Task: estimate the r2SCAN meta-GGA result for greigite (Fe3S4).
Answer: formation energy -0.55 eV per atom

Task: estimate the r2SCAN meta-GGA result for ZnCuNi3La (P-6m2).
Answer: formation energy -0.28 eV per atom

Q: What does r2SCAN meta-GGA give for PON (I212121) (no spin)?
A: The formation energy is -1.28 eV per atom.
When PON (alloy, I-42d) is measured, the formation enthalpy is -371.7 kJ/mol (298 K, high-temperature solution calorimetry in sodium molybdate melt).

Q: What does r2SCAN meta-GGA give for ZnRb3H5 (I4/mcm)?
A: The formation energy is -0.31 eV per atom.

Q: What does r2SCAN+rVV10 give for Pb2BrCl3 (Pmn21)?
A: The formation energy is -1.34 eV per atom.

Task: estimate the r2SCAN+U result for CrMgO2 (C2/m).
Answer: formation energy -2.40 eV per atom

Q: What does r2SCAN+rVV10 give for AuLiF6 (R-3)?
A: The formation energy is -1.66 eV per atom.

Task: estimate the r2SCAN+D4 result for Si2AsH7 (Cmc21).
Answer: formation energy 0.01 eV per atom

Task: estimate the r2SCAN+U result for MnO3H2 (Cc).
Answer: formation energy -1.39 eV per atom

Q: What does r2SCAN meta-GGA give for ScBeYO4 (Pnma)?
A: The formation energy is -3.59 eV per atom.

Q: What does r2SCAN meta-GGA give for Li47N11Te7 (Cm)?
A: The formation energy is -0.69 eV per atom.

Q: What does r2SCAN+rVV10 give for Ni2Te2BrCl (Pmm2)?
A: The formation energy is -0.46 eV per atom.

Task: estimate the r2SCAN meta-GGA result for BSe (P63/mmc).
Answer: formation energy -0.20 eV per atom

Task: estimate the r2SCAN+U result for Rb2MnF6 (P63mc).
Answer: formation energy -2.94 eV per atom

Task: estimate the r2SCAN meta-GGA result for Zn2Mg2CsP3 (Pmmm).
Answer: formation energy -0.64 eV per atom

Task: estimate the r2SCAN+U result for Ba4Co2O11P2 (R-3m).
Answer: formation energy -2.73 eV per atom